DFT results

rVV10 gives H4SnNCl3 (No. 146) (pressure: 3 GPa) a lowest optical phonon at the zone centre (negative if imaginary) of 57.42 cm⁻¹. DFT (r2SCAN) gives CoPtAl2 (No. 26) (in the CoCuAl2 lattice) a mean distance to the nearest neighbour of 2.426 Å and a mean distance from the Pt site to its 11 nearest neighbours of 2.621 Å. PET-OMat-S (machine-learned potential) predicts that Co6ZnGaSn4 (No. 191) has a lowest optical phonon at the zone centre (negative if imaginary) of 53.56 cm⁻¹. DFT (r2SCAN) gives Ca2Zn4AlGa3 (No. 21) a bulk modulus of 65 GPa. DFT (r2SCAN) predicts that Sr2HfO4 (No. 55) ((001) biaxial strain, ε = -3%) has a lowest optical phonon at the zone centre (negative if imaginary) of 58.47 cm⁻¹. MACE-MPA-0 (machine-learned potential) gives TiGeSi2O8 (No. 71) ((001) biaxial strain, ε = -1.6%) an energy relative to the unstrained cell of 11.01 meV/atom and a mean in-plane stress, positive in tension of -12.61 GPa. DFT (r2SCAN) gives Rh (P63/mmc) (-1% biaxial strain in the (0001) plane) a density of states within about 0.2 eV of the Fermi level of 1.403 states/eV per atom, a mean Fermi velocity of 4.419 10⁵ m/s, a Drude plasma energy (mean over directions) of 8.527 eV, a Drude plasma energy (in the basal plane) of 8.450 eV, a Drude plasma energy (along c) of 8.679 eV and a resistivity times mean free path, ρλ (mean over directions) of 3.917 10⁻¹⁶ Ω m². As measured, Rh (Fm-3m) has a product of resistivity and mean free path of 4.5 10⁻¹⁶ Ω m² (film, by Fuchs' model, Fuchs-Sondheimer fit of resistivity against thickness). As measured, unstrained Rh (Fm-3m) has a plasma energy of 4.16 eV (from infrared Drude fit, optical) and a plasma energy of 5.19 eV (from infrared Drude fit, optical). DFT-PBEsol predicts that ScAlN2 (Cmmm) has a shear modulus (Hill average) of 168.2 GPa, a Young's modulus (Hill average) of 404.6 GPa, a Poisson's ratio (Hill average) of 0.203, a longitudinal speed of sound in a polycrystal of 10.38 km/s and a transverse speed of sound in a polycrystal of 6.337 km/s. r²SCAN-L predicts that SrSnSe2 (No. 8) has a mean electron effective mass of 0.23 m_e. DFT (r2SCAN) gives GaIn3As4 (No. 164) ([1-100], [0001] shear strain component = +4.5%) (remark: without LO-TO splitting) a highest zone-center phonon frequency of 164 cm-1. r²SCAN+D3(BJ) predicts that 1T-PtS2 ([1-100], [0001] shear strain component = +3.38%) has an energy relative to the unstrained cell of 1.625 meV/atom and a shear stress of 0.800 GPa. rVV10 predicts that Nb2VZn (No. 123) has a volume of 16.4 Å³/atom.